Within DFT-PBE, the point defect Vac$_{\mathrm{N}}^{×}$ (site 5 of 6) in monoclinic Ga$_{5}$InN$_{6}$ [No. 6] (24-atom cell, from the pure elements) is found to have a formation energy of 1.8 eV. monoclinic TiS$_{3}$ [No. 11] was studied in r²SCAN+D3(BJ), where its calculated smallest direct gap equals 0.521 eV. Measurements on it find an optical gap of 1.0 eV (rounded literature value).